{"compound": "double perovskite Cs2NaFeCl6", "space_group": "Fm-3m", "method": "optB86b-vdW", "remark": "in its own antiferromagnetic order", "net spin moment [μ_B/atom]": 0.00}
{"compound": "Ta5Ge3", "space_group": "I4/mcm", "method": "DFT-r2SCAN", "ΔEf [eV/atom]": -0.42}
{"compound": "disodium peroxide", "space_group": "P6̄2m, #189", "method": "PBE0", "volume [Å^3/atom]": 12.3, "lab value": "volume = 12.40 Å³/atom (diffraction)"}
{"compound": "Mg2Pb", "space_group": "Fm-3m", "method": "vdW-DF2", "ΔEf [eV/atom]": -0.10, "lab value": "formation enthalpy = -52.72 kJ/mol, or -0.1821 eV/atom (antifluorite, 300 K)"}
{"compound": "chromium boride Cr₃B₄", "space_group": "Immm, #71", "method": "LAK", "volume [Å^3/atom]": 8.5, "lab value": "volume = 8.20 Å³/atom (diffraction)"}
{"compound": "zinc aluminate spinel", "space_group": "Fd3̄m, #227", "method": "BEEF-vdW", "ΔEf [eV/atom]": -2.63, "lab value": "formation enthalpy = -2071.1 kJ/mol (cubic, 298 K)"}
{"compound": "tetragonal KO2", "space_group": "I4/mmm", "method": "BEEF-vdW", "net spin moment [μ_B/atom]": 0.33}
{"compound": "A15 vanadium-gallium", "method": "DFT (LDA)", "unit cell dimension a [angstrom]": 4.672, "lab value": "a = 4.826 Å"}
{"compound": "indium aluminum phosphide InAlP₂", "space_group": "I4̄2d, #122", "system": "using the r²SCAN-relaxed structure", "method": "LC-ωPBE", "calculated minimum direct band gap [eV]": 6.63, "lab value": "Al0.5In0.5P (alloy, F-43m): smallest direct gap = 2.61 eV (film, 6e+17 carriers per cm³, p-type cladding layer in laser structure, photoreflectance)"}
{"compound": "strontium ferrite", "space_group": "P6₃/mmc, #194", "method": "RPBE", "volume [Å^3/atom]": 11.2, "lab value": "volume = 10.39 Å³/atom (diffraction)"}
{"compound": "antifluorite dipotassium selenide", "method": "DFT-PBEsol", "ΔEf [eV/atom]": -1.09, "lab value": "formation enthalpy = -373 kJ/mol (CaF2 structure (C1), 298 K)"}
{"compound": "Sr2AlNbO6", "space_group": "Fm-3m", "method": "DFT-HSE06", "unit cell dimension a [angstrom]": 7.771, "lab value": "a = 7.779 Å (295 K, X-ray powder diffraction)"}
{"compound": "tungsten(VI) oxytetrachloride", "space_group": "I4, #79", "method": "PBE+U", "volume [Å^3/atom]": 31.3, "lab value": "volume = 23.94 Å³/atom (diffraction)"}
{"compound": "α-scandium", "method": "r2SCAN+rVV10", "single-crystal elastic constant C33 [GPa]": 126, "single-crystal elastic constant C44 [GPa]": 35.9, "single-crystal elastic constant C66 [GPa]": 33.2, "lab value": "C33 = 106.2 GPa (single crystal, 300 K), C44 = 27.7 GPa (295 K, measured values compiled by Hearmon), C66 = 26.8 GPa (hcp, single crystal, 298 K)"}
{"compound": "spinel iron(II) orthogermanate", "method": "DFT-HSE06", "remark": "in its own antiferromagnetic order", "net spin moment [μ_B/atom]": 0.00}
{"compound": "hexagonal Mn₅Si₃", "method": "DFT-PBEsol", "ΔEf [eV/atom]": -0.37, "lab value": "formation enthalpy = -231 kJ/mol (298 K)"}
{"compound": "o-terbium manganite", "method": "BLYP", "unit cell dimension a [angstrom]": 6.050, "unit-cell edge length b [angstrom]": 7.420, "c lattice constant [angstrom]": 5.373, "lab value": "a = 5.293, b = 5.838, c = 7.403 Å (orthorhombic distorted perovskite, 300 K, Pbnm setting, diffraction, on the paper's own axes)"}
{"compound": "cubic silicon diphosphate", "space_group": "Pa3̄, #205", "method": "DFT-HSE06", "calculated energy band gap [eV]": 7.97}
{"compound": "kagome metal CsTi₃Bi₅", "method": "DFT-PBE", "isotropic shear modulus [GPa]": 12.4, "aggregate Young's modulus [GPa]": 31.3, "Poisson coefficient ν in the isotropic approximation": 0.265, "single-crystal elastic constant C11 [GPa]": 74.6, "single-crystal elastic constant C12 [GPa]": 31.8, "single-crystal elastic constant C13 [GPa]": 9.4}
{"compound": "sillenite-type Bi₁₂GeO₂₀", "system": "using the r²SCAN-relaxed structure", "method": "mTASK", "calculated energy band gap [eV]": 4.04, "lab value": "optical gap = 3.0 eV (absorption edge, approximate)"}
{"compound": "LuCoC2", "space_group": "Amm2", "method": "revPBE+D3", "ΔEf [eV/atom]": -0.36}
{"compound": "La2Zr2O7", "space_group": "Fd-3m", "method": "revPBE+D3", "unit cell dimension a [angstrom]": 10.797, "lab value": "a = 10.786 Å (pyrochlore, single crystal, X-ray diffraction)"}
{"compound": "wurtz-kesterite Li₂ZnSnSe₄", "method": "HSE06+D3", "unit cell dimension a [angstrom]": 6.610, "unit-cell edge length b [angstrom]": 6.944, "c lattice constant [angstrom]": 10.495, "∠(a, c) [°]": 128.94, "lab value": "a = 6.685, b = 7.03 Å (single crystal, 296 K, single-crystal X-ray diffraction, on the paper's own axes)"}
{"compound": "AuTeI", "space_group": "P2₁/c, #14", "method": "DFT-r2SCAN", "volume [Å^3/atom]": 35.1, "lab value": "volume = 32.36 Å³/atom (diffraction)"}
{"compound": "Heusler Ni₂MnSn", "space_group": "Fm3̄m, #225", "method": "DFT-PBE", "μ_spin(Ni) [μ_B]": 0.25, "μ_spin(Mn) [μ_B]": 3.55}
{"compound": "fluorite calcium difluoride", "method": "revPBE+D3", "static dielectric constant": 8.5, "lab value": "static permittivity = 6.8 (at 100 kHz)"}
{"compound": "alpha-manganese monoarsenide", "method": "vdW-DF3-opt2", "volume [Å^3/atom]": 15.2, "lab value": "MnAs (Pnma): volume = 16.73 Å³/atom (diffraction)"}
{"compound": "CsOs2O6", "space_group": "Fd-3m", "method": "rev-vdW-DF2", "sound velocity, longitudinal [km/s]": 5.77, "transverse sound velocity vt [km/s]": 3.35, "Debye temperature (ΘD) [K]": 451, "lab value": "Debye temperature = 232 K (β-pyrochlore)"}
{"compound": "rhombohedral caesium germanium chloride", "space_group": "R3m, #160", "method": "DFT-PBE", "unit cell dimension a [angstrom]": 7.762, "c lattice constant [angstrom]": 9.768}
{"compound": "MgNi3C", "space_group": "Pm-3m", "method": "revPBE", "sound velocity, longitudinal [km/s]": 6.18, "transverse sound velocity vt [km/s]": 2.93, "Debye temperature (ΘD) [K]": 427, "lab value": "Debye temperature = 287 K (cubic antiperovskite, ceramic, calorimetric, specific heat at 8 T)"}
{"compound": "NaOsO3", "space_group": "Pnma", "method": "DFT-HSE06", "single-crystal elastic constant C33 [GPa]": 286, "single-crystal elastic constant C44 [GPa]": 79.1, "single-crystal elastic constant C66 [GPa]": 82.9}
{"compound": "zirconium orthogermanate", "space_group": "I4₁/a, #88", "method": "DFT-HSE06", "ΔEf [eV/atom]": -2.66}